First-principles data

## perovskite calcium ruthenium trioxide(100), slab thickness = 5.5 Å
PBE results
theoretical electronic band gap: 0.00 eV
experimental value: bulk CaRuO3 (Pnma): band gap = 0 eV (a metal, no gap)

## FeCoPd (space group I4mm), (110) surface, 5.8 Å film
PBEsol results
workfunction: 4.87 eV

## γ-molybdenum monocarbide(11-20), slab thickness = 4.4 Å
PBE results
E_surf: 3.36 J m⁻²

## TiSnS2Se2 (space group C2/m, no. 12), two-dimensional (2D) nanosheet, 1-layer slab
LDA results
workfunction: 5.99 eV

## Sn3Ge3N8 (space group P-6, no. 174), carbon substituting for nitrogen (CN) (next to 1 Ge and 2 Sn), substitution level 1/16
r2SCAN results
lattice parameter a: 8.441 angstrom
lattice parameter c: 3.264 angstrom
avg. dopant–NN distance (3 neighbors): 2.001 angstrom
volume change per atom: 0.963 %

## MgZn5S3Se3 (space group P3m1, no. 156)
PBEsol results
theoretical width of the largest electronic gap close to EF: 1.548 eV
theoretical gap between the highest occupied and lowest unoccupied levels: 1.548 eV

## MgZnO2 (space group Cm), neutral Li interstitial, 36-atom cell, from the pure elements
PBE results
ΔEf: 0.62 eV

## 2H-SiC (space group P63mc), (10-10) surface, 10.7 Å film, hydrogen-capped
PBE+D3 results
CBM depth below vacuum: 2.08 eV

## Zr2N2O (space group P2_1/m, no. 11), neutral zirconium vacancy (VZr) (4-fold site), 40-atom supercell, referenced to the pure elements
PBE results
remark: doubtful
ΔEf: 10.69 eV

## Sn4HfGe3N8 (space group Pm, no. 6)
LDA results
volume: 14.1 Å^3/atom

## manganese diselenide (space group Pa-3, no. 205), neutral manganese vacancy (VMn), 24-atom simulation cell
PBEsol results
remark: not the ground state
mean radial shift ⟨Δr⟩ of the defect's first neighbours (negative if inward): 0.066 angstrom
largest host-atom relaxation distance: 0.070 angstrom

## WMo3N4 (space group P-3m1), neutral N vacancy (next to 3 Mo and 3 W), 32-atom cell
WC results
density of electronic states g(E) within roughly 0.4 eV on either side of the Fermi level: 0.410 states/eV per atom